Computed values

We ran r²SCAN+rVV10 on rhombohedral SrZnC2O6 (space group R-3, No. 148) and found that its average volume per atom is 11.4 Å^3/atom.
When monoclinic SnMgBi2O6 (space group P2_1/c, No. 14) is calculated with DFT-r2SCAN, the average volume per atom is 12.8 Å^3/atom.
When BaZnSnS4 (space group Fdd2) is calculated with r²SCAN+rVV10, the average volume per atom is 26.5 Å^3/atom. In the lab, BaZnSnS4 (Fdd2) shows a volume of 26.78 Å³/atom (diffraction).
When antiperovskite ZnNi3N is calculated with DFT-r2SCAN, the average volume per atom is 10.3 Å^3/atom.
We ran HSEsol on trigonal W2Cd2Li2O9 (space group P-3c1, No. 165) and found that its average volume per atom is 12.1 Å^3/atom.
When hexagonal In3Pt2Ba (space group P6/mmm, No. 191) is calculated with DFT-r2SCAN, the average volume per atom is 24.1 Å^3/atom.
When rhombohedral InScO (space group R-3m, No. 166) is calculated with DFT-r2SCAN, the average volume per atom is 17.6 Å^3/atom.
When trigonal Zn4MgSe5 (space group P3m1, No. 156) is calculated with DFT-HSE06, the average volume per atom is 23.8 Å^3/atom.
We ran r²SCAN+rVV10 on trigonal SnGe2As3 (space group P-3m1, No. 164) and found that its average volume per atom is 20.6 Å^3/atom.
When Na2CdSnS4 (space group I-4) is calculated with DFT-HSE06, the average volume per atom is 27.1 Å^3/atom.
We ran DFT-r2SCAN on Heusler SnMnCu2 and found that its average volume per atom is 14.9 Å^3/atom. As measured, it has a volume of 14.72 Å³/atom (diffraction).
We ran DFT-r2SCAN on orthorhombic Al2Ca4N (space group Cmmm, No. 65) and found that its average volume per atom is 23.9 Å^3/atom.
We ran DFT-r2SCAN on hexagonal Sr3Te2O9 (space group P6_3/mmc, No. 194) and found that its average volume per atom is 13.8 Å^3/atom.
When monoclinic In5Pd2Sc4 (space group P2/m, No. 10) is calculated with DFT-r2SCAN, the average volume per atom is 21.3 Å^3/atom.
We ran DFT-r2SCAN on CaSbF5 (space group Cc) and found that its average volume per atom is 16.6 Å^3/atom.
We ran r²SCAN+U on triclinic Mo8Mn7Sr16AsO48 (space group P1, No. 1) and found that its average volume per atom is 13.0 Å^3/atom.